Computed values

Formula & Symmetry & Case & Method & Remark & Result & experimental value \\
\hline
AsGd₃S₂ & P3̄m1, #164 & - & DFT-HSE06 & - & calculated band gap 0.0 eV & - \\
cubic double perovskite strontium chromium rhenium oxide & - & - & DFT-r2SCAN & - & maximum local magnetic moment 2.19 μ_B; net magnetization 0.10 T; magnitude of the spin polarization at the Fermi level 100 % & Sr2CrReO6 (Fm-3m): saturation moment per atom = 0.129 μB (film, magnetometry) \\
Ca₈Fe₆O₄₈Si₁₆SnZn & C2, #5 & - & r2SCAN+U & the magnetic order is undecided & magnetic moment 0.1 μ_B/atom & - \\
Co₃GaTc₂ & Cmmm, #65 & - & DFT-r2SCAN & - & lowest E_f (antisite pair) 0.18 eV & - \\
ScHfSn & P4/nmm & - & DFT-r2SCAN & - & surface energy for the energetically favored orientation and termination 0.79 J/m²; electron work function for the energetically most favorable surface orientation and termination 3.55 eV & - \\
As₂SrZn₂ & Pnma, #62 & - & DFT-r2SCAN & - & elastic shear modulus 30 GPa; Young's modulus E 77 GPa & - \\
SbAsSe3 & P21/c & - & r2SCAN+D4 & - & atomic volume 28 Å³ per atom & - \\
AlB₄Nb & P6/mmm, #191 & (0001) slab & RPA, on RPBE's structures & - & E_ads^RPA(CO) -0.42 eV & - \\
L12 scandium trialuminide & Pm3̄m, #221 & - & DFT-PBEsol & - & enthalpy of formation -0.5 eV/atom & formation enthalpy = -174 kJ/mol (L12 ordered cubic, 300 K) \\
DyGe₆Mn₆ & P6/mmm, #191 & - & DFT-r2SCAN & - & bulk modulus B 134 GPa & - \\
B₃FeMo₄ & I4/mcm, #140 & (001) slab & DFT-r2SCAN & - & E_surf 3.2 J/m² & - \\
AlIrSc & Pnma, #62 & (101) slab & DFT-r2SCAN & - & E_surf 1.7 J/m² & - \\
Magnéli phase V5O9 & P-1 & (10-1) surface & r2SCAN+U+rVV10 & - & E_surf 1.2 J/m² & - \\
CuPd & I4₁/amd, #141 & neutral missing Pd atom, Pd-rich & DFT-r2SCAN & - & formation energy 1.2 eV & - \\
CoHoSi & P4/nmm, #129 & (001) slab, no spin & DFT-r2SCAN & - & E_surf 0.7 J/m² & - \\
silver(I) dicyanamide (AgC₂N₃) & P3₁21, #152 & - & r2SCAN+rVV10 & - & enthalpy of formation 0.4 eV/atom & - \\